{"formula": "Li3AgO3", "sg": "P42/mnm", "xc": "PBE", "volume [Å³ per atom]": 10.9}
{"formula": "ordered Sc0.75In0.25N", "sg": "P4/mmm, #123", "xc": "HSEsol", "theoretical smallest direct gap [eV]": 1.326}
{"formula": "AlB3N2P2", "sg": "Pmm2, #25", "xc": "rev-vdW-DF2", "hole mass (harmonic mean over directions) [m_e]": 0.373}
{"formula": "Ba2SnTiO6", "sg": "Fm-3m", "xc": "r2SCAN", "energy relative to the P4/mmm structure [meV/atom]": -7.01}
{"formula": "SrPbTi2O6", "sg": "I-42m", "case": "at 16 GPa", "xc": "PBEsol", "lattice constant a [Å]": 5.374, "lattice constant c [Å]": 7.691, "density [g/cm³]": 7.275, "mean distance to the nearest neighbour [Å]": 2.042, "shortest distance from O to its first shell of neighbours [Å]": 1.914, "longest distance from O to its first shell of neighbours [Å]": 1.923}
{"formula": "potassium metasilicate (K2SiO3)", "sg": "Cmc21, #36", "xc": "PBEsol", "static dielectric constant": 6.0}
{"formula": "ordered Ga0.75Al0.25N", "sg": "P-43m, #215", "case": "uniaxial strain ε = -1% along [111]", "xc": "PBE", "remark": "without LO-TO splitting", "highest zone-center phonon [cm⁻¹]": 684}
{"formula": "W3MoO12", "sg": "I4mm", "case": "+2% uniaxial strain along [110]", "xc": "PBE", "remark": "doubtful: the gap is so narrow that the bands may be inverted", "electron effective mass [electron masses]": 0.23}
{"formula": "rock-salt rubidium chloride", "case": "pressure: 3 GPa", "xc": "r2SCAN", "volume [Å³ per atom]": 31.8, "expt.": "RbCl (Fm-3m) at ambient pressure: volume 35.60 Å³/atom (diffraction)"}
{"formula": "VPtTe4", "sg": "P2/m, #10", "xc": "LDA", "magnetic moment [μB per atom]": 0.25}
{"formula": "ordered Mg0.5Zn0.5O", "sg": "P3m1, #156", "xc": "vdW-DF-cx", "theoretical band gap [eV]": 1.70, "expt.": "Mg0.5Zn0.5O (alloy): band gap 4.5 eV (film)"}
{"formula": "lead metastannate (PbSnO3)", "sg": "Cmcm, #63", "case": "constrained to the PbGeO3 lattice", "xc": "PBE+D3(BJ)", "elastic Debye temperature [K]": 383.0}
{"formula": "Ti2SSe3", "case": "sheet, +1.5% uniaxial strain in its plane, at right angles to a shortest lattice vector, other dimensions held", "xc": "PBE", "theoretical band gap [eV]": 0.00}
{"formula": "TaNbC", "sg": "P3m1, #156", "xc": "PBE", "formation energy [eV per atom]": -0.61}
{"formula": "Mg2ZrGeO6", "sg": "R3, #146", "xc": "SevenNet-0 (machine-learned potential)", "formation energy [eV per atom]": -2.59}
{"formula": "Li2MnVF7", "sg": "Imma, #74", "xc": "r2SCAN", "magnetic moment [μB per atom]": 0.27}
{"formula": "CoNiSn2", "sg": "Pnnm, #58", "xc": "r2SCAN", "theoretical band gap [eV]": 0.00}
{"formula": "Ba2ZrNbO6", "sg": "P4/mmm, #123", "xc": "PBE", "remark": "doubtful: it includes the strain energy of another functional's geometry", "formation energy [eV per atom]": -3.03}
{"formula": "ordered W0.5Mo0.5SSe", "sg": "Cm, #8", "case": "uniaxial strain ε = +1.6% along [010]", "xc": "PBE+D3(BJ)", "lowest optical phonon at the zone centre (negative if imaginary) [cm⁻¹]": 114.8, "mean electronic relative permittivity": 13.28, "long-wavelength refractive index (mean over directions)": 3.644}
{"formula": "ordered InTe0.5Se0.25S0.25", "case": "isolated sheet, uniaxial Δa/a0 = +1.5%, with a the shortest lattice vector", "xc": "LDA", "remark": "doubtful", "ionization energy [eV]": 5.52}
{"formula": "Cs2BaPbCl6", "sg": "P4/mmm, #123", "case": "pressure: 2 GPa", "xc": "PBE", "electron effective mass [electron masses]": 0.36}
{"formula": "Cu3Mn", "sg": "Pmmm, #47", "xc": "RPBE", "remark": "not the ground state", "theoretical band gap [eV]": 0.00}
{"formula": "MgZnTe2", "sg": "P3m1", "xc": "r2SCAN", "lowest optical phonon at the zone centre (negative if imaginary) [cm⁻¹]": 41.35}
{"formula": "ordered W0.5Mo0.5O3", "sg": "P21/m, #11", "xc": "HSE06@PBE", "theoretical band gap [eV]": 1.79}
{"formula": "In2Ga3AlN6", "sg": "P3m1, #156", "xc": "PBE", "volume [Å³ per atom]": 13.0}
{"formula": "TiSiO4", "sg": "F-43m", "xc": "PBE", "shear modulus (Hill average) [GPa]": 25.70, "Young's modulus (Hill average) [GPa]": 71.59, "elastic constant C11 [GPa]": 133.7, "elastic constant C12 [GPa]": 99.81, "elastic constant C44 [GPa]": 33.96}
{"formula": "Sr2MoCrO6", "sg": "P4/mmm, #123", "case": "(001) biaxial strain, ε = +1%", "xc": "LDA", "remark": "not the ground state", "volume [Å³ per atom]": 11.6}
{"formula": "BaZrSi2", "sg": "Amm2", "xc": "LDA+SOC", "density of states at the Fermi level [states/eV per atom]": 0.622, "mean Fermi velocity [10⁵ m/s]": 3.206}
{"formula": "ordered In0.5Ga0.5N", "sg": "P3m1, #156", "xc": "PBE", "theoretical band gap [eV]": 0.23, "expt.": "In0.5Ga0.5N (alloy, wurtzite, P63mc): band gap 1.75 eV (film, 295 K, optical absorption)"}
{"formula": "wurtzite CdTe", "sg": "P63mc", "xc": "WC", "volume [Å³ per atom]": 33.9, "expt.": "CdTe (F-43m): volume 34.01 Å³/atom (diffraction)"}
{"formula": "SrEuMg4Sb4", "sg": "P2/m, #10", "xc": "PET-OMat-S (machine-learned potential)", "lowest optical phonon at the zone centre (negative if imaginary) [cm⁻¹]": 62.78}
{"formula": "ordered In0.5Al0.5Sb", "sg": "P-4m2, #115", "xc": "RPBE", "volume [Å³ per atom]": 34.2}